LAK predicts that substitutional Cl on the O site (6-fold site) in Ba3SrNb2O9 (P-3m1, no. 164) (1 in 18) (remark: doubtful: it includes the strain energy of another functional's geometry) has a substitution energy of 3.04 eV.
r²SCAN gives the FePtCu (110) surface (Imm2, no. 44) (8.6 Å film) an E_surf of 1.76 J m⁻².
GGA-PBEsol gives ZrTa2SiC4 (P3m1) a ΔHf of 0.00 eV/atom.
r2SCAN+SOC gives As substituting for Si in Sc4Si3 (I-43d) (1 in 12) an electronic DOS in a window of about ±0.4 eV centered on the Fermi energy of 0.559 states/eV per atom.
GGA-PBEsol predicts that Cr substituting for W in W3Ag (Pm-3m) (1 in 24) has an electronic DOS in a window of about ±0.4 eV centered on the Fermi energy of 0.614 states/eV per atom.
HISS gives the LiPF6 (110) surface (Fm-3m, no. 225) (12.9 Å film) a computed band-gap energy of 10.64 eV.
r²SCAN gives substitutional Ga on the B site in Ca3Pd9B2Ge (P-3m1, no. 164) (1 in 4) an electronic DOS in a window of about ±0.4 eV centered on the Fermi energy of 0.314 states/eV per atom.
HISS gives the (0001) surface of CuAl4 (R-3m) (11.1 Å film) an electronic DOS in a window of about ±0.2 eV centered on the Fermi energy of 0.248 states/eV per atom.
HSE12s gives the ScAgSe2 (001) surface (P2_12_12_1, no. 19) (13.1 Å film) a VBM depth below vacuum of 6.52 eV.
HSE06 gives substitutional I on the Cl site in Cs2CdSnCl6 (Fm-3m, no. 225) (1 in 18) a computed largest spacing between adjacent energy levels near the Fermi level of 2.526 eV and a computed HOMO-LUMO gap of 2.526 eV.
HSE12s predicts that MnGaGe (I4/mmm, no. 139) has a magnetic moment per atom of 1.24 Bohr magnetons per atom. When MnGaGe (P4/nmm) is measured, the net moment is 0.553 μB/atom (at 4.2 K, from the saturation magnetisation).
GGA-PBEsol gives FeIn2Se4 (I-42m, no. 121) a lowest q = 0 optical phonon frequency ν_opt (minus sign if imaginary) of 56.10 cm^-1.
HSE06 gives substitutional Br on the S site (site 2 of 3) in wurtz-stannite Cu2CdSiS4 (1 in 16) a computed largest spacing between adjacent energy levels near the Fermi level of 1.133 eV, a computed HOMO-LUMO gap of 0.885 eV, a total spin magnetic moment of the cell of 1 Bohr magnetons and a largest on-site spin moment of 0.270 Bohr magnetons. As measured, undoped Cu2CdSiS4 (Pmn21) has an optical gap of 2.52 eV (at an unstated temperature, by diffuse reflectance spectroscopy).
r²SCAN gives Cd4O2SeS (I-4, no. 82) an atomic volume of 21.1 Å³/atom.
WC predicts that substitutional Cd on the Al site (site 1 of 2) in Ba2AlTaO6 (R-3m, no. 166) (1 in 4) (remark: doubtful: it includes the strain energy of another functional's geometry) has a substitution energy of 6.65 eV.
r²SCAN gives substitutional Co on the Cu site in Y2CuTe (P2_1/m, no. 11) (1 in 8) a substitution energy of 0.45 eV.
r²SCAN predicts that substitutional Hf on the Ti site (site 1 of 2) in Ti3V2CrC6 (C2/m, no. 12) (1 in 6) (remark: doubtful: it includes the strain energy of another functional's geometry) has a substitution energy of -0.26 eV.
r2SCAN+SOC gives Sr6LiMgPd6 (C2/m, no. 12) an electronic DOS in a window of about ±0.4 eV centered on the Fermi energy of 0.409 states/eV per atom.
MACE-MPA-0 (machine-learned potential) predicts that Nb5V2CN6 (P3m1) has a ΔHf of -0.86 eV/atom.
GGA-PBEsol gives the NbVN2 (100) surface (Imm2, no. 44) (5.7 Å film) an E_surf of 3.18 J m⁻².
HISS gives substitutional Ge on the Bi site in Zn2BiVO6 (P-1, no. 2) (1 in 4) a computed largest spacing between adjacent energy levels near the Fermi level of 2.849 eV, a computed HOMO-LUMO gap of 2.849 eV, a total spin magnetic moment of the cell of 1 Bohr magnetons and a largest on-site spin moment of 0.173 Bohr magnetons. In experiments on undoped Zn2BiVO6 (P-1), the band gap is 2.4 eV (powder, diffuse reflectance).
BEEF-vdW predicts that Li6Nb2PO6 (P1, no. 1) (middle pair) (remark: doubtful: the moment doesn't fit the electron count, so bands are partly filled on this k-mesh) has a computed largest spacing between adjacent energy levels near the Fermi level of 0.615 eV and a computed HOMO-LUMO gap of 0.000 eV.
r2SCAN+SOC gives a neutral vacancy on the Pt sublattice (site 4 of 4) in Pt9AuCu2 (P4/mmm, no. 123) (48-atom cell, from the pure elements) (remark: doubtful: it includes the strain energy of another functional's geometry) a formation enthalpy of 1.12 eV.
GGA-PBEsol gives Fe6PdPt3Ni4 (P1) a mean separation ⟨d⟩ between palladium and its 12 closest neighbors of 2.595 Å.